Computed values

rVV10 predicts that CCl2F3I (space group #64) has a V/N of 20.8 Å³ per atom.
PBEsol+SOC gives MgFeSn (space group P4/nmm) (spins parallel) a largest on-site spin moment of 2.265 μB and a largest magnitude of the atomic orbital moment μ_L of 0.100 μB.
r2SCAN+rVV10 gives TiNiPtAl (space group F-43m) a ΔH_f of -0.83 eV/atom.
HSE12s gives Sc4ZrCd5 intermetallic (space group #123) (at the lattice parameters of Sc4ZrZn5) a mean density of states in a window of roughly ±0.2 eV centred on E_F of 0.593 states/eV per atom.
DFT-PBEsol gives Ga2AlAs3 (space group I-4m2) (+2.4% biaxial strain in the (001) plane) a lowest optical-branch frequency at the BZ center (negative for an imaginary mode) of 75.08 1/cm.
DFT-HSE06 predicts that CuV3O8 (space group C2/m) (remark: doubtful) has a calculated E_gap of 2.22 eV.
DFT-r2SCAN gives Cr4Fe2AlGa intermetallic (space group #59) (-1% isotropic strain within the (010) plane) an a of 2.828 Å, a length of lattice vector b of 3.917 Å, a length of lattice vector c of 16.18 Å, a D_calc of 7.711 g/cc, an average nearest-neighbor distance ⟨d_NN⟩ of 2.412 Å and a shortest bond length from Ga to its first coordination sphere of 2.416 Å.
PET-MAD-S 1.6 (machine-learned potential) gives GaBPAs (space group #160) ((0001) plane strained biaxially by +2.4%, remaining dimensions unchanged) a strain energy per atom of 14.63 meV per atom and an average of the two in-plane principal stresses (tension taken as positive) of 5.438 GPa.
DFT (LDA) gives tetragonal palladium(II) fluoride (Pnnm before geometry optimization) a V/N of 12.8 Å³ per atom. Experimentally, it has a volume of 13.64 Å³/atom (diffraction).
SOGGA predicts that VAu3 (space group Pm-3m) (on the lattice of VPt3) has a mean density of states in a window of roughly ±0.2 eV centred on E_F of 0.870 states/eV per atom, an average v_F of 2.598 10⁵ m/s, a spin polarisation near the Fermi level of 26.45 %, an elastic stiffness c12 of 322.5 GPa, an elastic stiffness c44 of 79.89 GPa and a largest on-site spin moment of 2.402 μB.
mTASK gives Sr2CrNbO6 (strontium chromium niobium oxide) (space group #225) ((111)-layered antiferromagnetic order) a largest on-site spin moment of 3.005 μB.
MACE-MPA-0 (machine-learned potential) predicts that CaCoRuGe2 (calcium cobalt ruthenium germanide) (space group #119) has an elastic stiffness c44 of 48.09 GPa, a ν_H of 0.283, a longitudinal wave velocity of the polycrystalline aggregate of 4.904 km s⁻¹, a v_t (polycrystal) of 2.699 km s⁻¹ and a Θ_D (elastic) of 344.3 K.